First-principles data

With HSE06@PBE, we obtain for Na4H3F (Pm-3m) (+1% uniaxial strain along [110], other dimensions held) a calculated direct band gap of 5.859 eV.
Calculations on HCdOCl (P63mc) (under uniaxial strain of +2.4% in the [11-20] direction) with PBE0@PBE yield a calculated direct band gap of 4.560 eV.
With HSE06@PBE, we obtain for Pb2BiNbO6 (I4/m) a calculated direct band gap of 2.792 eV.
With vdW-DF-cx, we obtain for MgZnO2 (R-3m) a calculated direct band gap of 2.946 eV. When MgZnO2 (alloy, P63mc) is measured, the band gap is 4.5 eV (film).